r²SCANh predicts that orthorhombic Pb3O4 (Pbam) (+4.5% uniaxial strain along [010]) has a calculated Eg (direct) of 2.488 eV.
HSE predicts that Rb2NaAgTiSe4 (C222) (at 8 GPa) has a calculated Eg (direct) of 1.947 eV.
DD-r²SCANH predicts that AlAs (+1% biaxial strain in the (111) plane) has a calculated Eg (direct) of 2.911 eV. Experiment gives unstrained AlAs (F-43m) a smallest direct gap of 3.0 eV (approximate).
HSE gives rhombohedral MgCdZn2S4 (R3m) a calculated Eg (direct) of 2.880 eV.
GGA-PBEsol predicts that stannite Cu2ZnSiTe4 (I-42m) has a calculated Eg (direct) of 0.258 eV. When Cu2ZnSiTe4 (I-42m) is measured, the band gap is 1.47 eV (stannite, 300 K, direct).
GGA-PBEsol predicts that GaAl4As2N3 (C2) has a calculated Eg (direct) of 1.289 eV.
HSE predicts that trigonal GeSn3S7Se (P3m1) has a calculated Eg (direct) of 1.394 eV and a directionally averaged hole effective mass (harmonic mean) of 0.478 m_0.
DSH predicts that monoclinic NaYAs2O7 (C2) (+2% uniaxial strain along [100], other dimensions held) has a calculated Eg (direct) of 8.153 eV.
HSE gives monoclinic SrCaO4 (C2) (-3% biaxial strain in the (001) plane) a calculated Eg (direct) of 5.624 eV, an E(ε) − E(0) of 12.94 meV atom⁻¹ and a mean biaxial stress (tension positive) of -4.876 GPa.
HSE gives trigonal Mg2SiO4 (P-3m1) (+1.5% biaxial strain in the (0001) plane, other dimensions held) a calculated Eg (direct) of 6.474 eV. Experimentally, unstrained Mg2SiO4 (forsterite, Pnma) has a band gap of 8.4 eV (single crystal).
HSE06+D3 gives monoclinic Mo2SSe2Te (Pm) (-2% biaxial strain in the (001) plane) a calculated Eg (direct) of 1.718 eV, an E(ε) − E(0) of 12.41 meV atom⁻¹ and a mean biaxial stress (tension positive) of -4.825 GPa.
TPSS gives rhombohedral ScGa2Al2N5 (R3m) a calculated Eg (direct) of 2.546 eV.
HSE gives orthorhombic Ca4SSe3 (Cmmm) a calculated Eg (direct) of 3.066 eV.
HSE12s predicts that triclinic Cs2Ga2BrCl5 (P1) (+1% biaxial strain in the (001) plane) has a calculated Eg (direct) of 4.857 eV.
GLLB-SC gives GaN (+2.4% uniaxial strain along [1-100], other dimensions held) a calculated Eg (direct) of 2.893 eV. In the lab, unstrained GaN (P63mc) shows a band gap of 3.4 eV (bulk).
HSE06+D3(BJ) predicts that alpha-Bi2SeO5 has a calculated Eg (direct) of 4.134 eV.
PBE0-1/3+SOC predicts that rhombohedral CsAuF6 (R-3m) (+1% biaxial strain in the (0001) plane, other dimensions held) has a calculated Eg (direct) of 6.498 eV, an E(ε) − E(0) of 0.328 meV atom⁻¹ and a mean biaxial stress (tension positive) of 0.255 GPa.
DD-r²SCANH predicts that C40 CrSi2 (P6222) (-3% biaxial strain in the (0001) plane, other dimensions held) has a calculated Eg (direct) of 1.211 eV. In the lab, unstrained CrSi2 (P6222) shows a smallest direct gap of 0.67 eV (optical absorption).
HSE gives wolframite-type ScNbO4 (on the lattice of InNbO4) a calculated Eg (direct) of 5.022 eV. In experiments on ScNbO4 (P2/c), the optical gap is 4.8 eV (from a fit with excitons, not a Tauc plot, at room temperature, by diffuse reflectance, on a powder).
HSE gives In2Al3N5 (R-3m) (+2% uniaxial strain along [11-20], other dimensions held) a calculated Eg (direct) of 3.469 eV.
evGW0@r²SCAN gives monoclinic Li2Ba2ZrS5 (C2/m) (+0.5% biaxial strain in the (001) plane) a calculated Eg (direct) of 2.816 eV.
r²SCAN gives tetragonal Hf2Pt2AlSb (I-42d) a calculated Eg (direct) of 1.148 eV.
r²SCANh predicts that AgScSe2 (I-42d) has a calculated Eg (direct) of 2.871 eV.
DFT-LDA gives rhombohedral RbYIn2Br6 (R3) a calculated Eg (direct) of 2.932 eV.